As measured, LiI (Fm-3m) has a volume of 27.00 Å³/atom (diffraction).
Task: estimate the PET-OMat-S (machine-learned potential) result for rock salt LiI.
Answer: volume per atom 27 Å3/atom

Q: What does DFT (PBE) give for MgZnIn₄O₈ (F4̄3m, No. 216)?
A: The bulk modulus B_0 is 133 GPa.

Task: estimate the B3LYP result for K₅CuS₃ (P6̄2m, No. 189) (fixed K₅NaS₃ cell).
Answer: calculated direct gap E_g,dir 2.051 eV

Task: estimate the PBE+U result for K3CrV2O8 (P-3m1).
Answer: E_form -2.4 eV per atom

Task: estimate the optB86b-vdW result for a 2D sheet of Sn₂WCrS₈ (biaxial strain ε_∥ = +4.5%).
Answer: spin polarization P close to the Fermi level 1.23 % and largest on-site spin moment 1.362 Bohr magnetons

Task: estimate the PET-OMat-S (machine-learned potential) result for W₃ZrN₄ (P3m1, No. 156).
Answer: lowest optical-branch frequency at the BZ center (negative for an imaginary mode) 42.80 cm⁻¹

Task: estimate the PET-OMat-S (machine-learned potential) result for Zn₂CdHgTe₄ (Cm, No. 8).
Answer: E_form -0.4 eV per atom

Q: What does DFT (PBEsol) give for TiSiO4 (F-43m) (remark: doubtful)?
A: The harmonic mean of the directional hole effective masses is 1.635 m_0.

Q: What does DFT (PBE) give for MnFe₂Pt₃Ni₆ (Pmm2, No. 25) (+1.5% shear, axes [001] and [100])?
A: The DOS near E_F (about ±0.4 eV) is 0.844 states/eV per atom, the spin polarization P close to the Fermi level is -33.48 % and the largest on-site spin moment is 3.436 Bohr magnetons.

Q: What does r2SCAN meta-GGA give for hcp Au (P63/mmc)?
A: The lowest optical-branch frequency at the BZ center (negative for an imaginary mode) is 34.26 cm⁻¹.

Task: estimate the RPBE result for AgNiCu₂ (P4mm, No. 99) (fixed CoNiCu₂ cell).
Answer: average Fermi velocity 6.034 10⁵ m/s

Task: estimate the DFT (PBE) result for InGa5P6 (Cm) (+2.4% shear strain between [100] and [001]).
Answer: calculated band-gap energy 1.0 eV

Task: estimate the DFT (PBE) result for Li₂InPb (Fm3̄m, No. 225) ((001)-plane biaxial strain: +2%).
Answer: strain-induced change in total energy 1.987 meV per atom and average in-plane normal stress (+ tensile, − compressive) 0.639 GPa

Task: estimate the PET-OMAD-S (machine-learned potential) result for CsTlF₃ (Fm3̄m, No. 225) ((110)-plane biaxial strain: +1.6%).
Answer: volume per atom 22 Å3/atom

Q: What does DFT (PBEsol) give for Ag₃Al₅ (P4/mmm, No. 123) ((001)-plane biaxial strain: +2%)?
A: The volume per atom is 17 Å3/atom.

Q: What does DFT (PBEsol) give for Tl₃NbS₂Se₂ (Fmm2, No. 42) ((001) in-plane biaxial strain of -3.6%, no out-of-plane cell relaxation)?
A: The mean nearest-neighbor separation is 2.569 Å, the min. Tl–1NN distance is 2.972 Å and the largest Tl–ligand distance in the first coordination shell is 3.924 Å.

Q: What does PET-OMat-S (machine-learned potential) give for Ti₄ZrN₅ (R3̄m, No. 166)?
A: The E_form is -1.8 eV per atom.

Q: What does MACE-MPA-0 (machine-learned potential) give for merenskyite (PdTe₂) (-2% axial strain in the [11̄00] direction)?
A: The strain-induced change in total energy is 1.894 meV per atom and the uniaxial stress (tension positive) is -1.183 GPa.

Q: What does LAK give for InGa₂BN₄ (Cm, No. 8) (under 5 GPa)?
A: The conduction-band effective mass is 0.25 m_0.

Q: What does MACE-MPA-0 (machine-learned potential) give for HfTiV₂O₈ (Cmm2, No. 35) (+2.4% axial strain in the [100] direction)?
A: The volume per atom is 11 Å3/atom.

Task: estimate the DFT (PBE) result for CoPtCu (P3m1).
Answer: net magnetization 0.7 μB/atom

Task: estimate the DFT (PBE) result for AgHTa₂O₆ (R3, No. 146).
Answer: conduction-band effective mass 1.32 m_0

Q: What does HSE06 hybrid DFT give for Mn₂PI (Cm, No. 8)?
A: The largest on-site spin moment is 4.196 Bohr magnetons.

Task: estimate the WC result for HfGeSiO₆ (P2, No. 3) (remark: doubtful: it includes the strain energy of another functional's geometry).
Answer: E_form -2.5 eV per atom

Q: What does r2SCAN meta-GGA give for BeSeO₄ (I4̄, No. 82)?
A: The bulk modulus B_0 is 34 GPa.

Q: What does DFT-LDA give for Ga₃Al₂P₄As (Cm, No. 8) (+2% axial strain in the [001] direction) (remark: doubtful)?
A: The conduction-band effective mass is 0.36 m_0.

Q: What does DFT (PBE) give for Na₅LiF₆ (C2/m, No. 12)?
A: The E_form is -2.7 eV per atom.

Task: estimate the DFT (PBE) result for Pt₃NiGe₂Si₂ (Pm, No. 6) ((010)-plane biaxial strain: -0.8%).
Answer: lattice constant a 5.584 Å, b-axis length 3.644 Å, lattice constant c 6.005 Å, ρ 11.49 g/cm3, mean nearest-neighbor separation 2.408 Å and min. Ge–1NN distance 2.436 Å

Task: estimate the MACE-MPA-0+D3(BJ) (machine-learned potential) result for Ga₂S₂Te (I4₁md, No. 109).
Answer: E_form -0.6 eV per atom

Task: estimate the DFT (PBEsol) result for Co₃Au₃PdZn (P4mm, No. 99).
Answer: DOS near E_F (about ±0.2 eV) 1.044 states/eV per atom, spin polarization P close to the Fermi level -73.47 % and largest on-site spin moment 1.841 Bohr magnetons

Task: estimate the r2SCAN meta-GGA result for BaPbHf₂O₆ (P4/mmm, No. 123) ((001) in-plane biaxial strain of -2.4%, no out-of-plane cell relaxation).
Answer: conduction-band effective mass 0.65 m_0

Q: What does MEAM (force field) give for MnCo3 (R-3m) (-1.5% biaxial strain in the (0001) plane, other dimensions held)?
A: The strain-induced change in total energy is 7.538 meV per atom and the average in-plane normal stress (+ tensile, − compressive) is -7.466 GPa.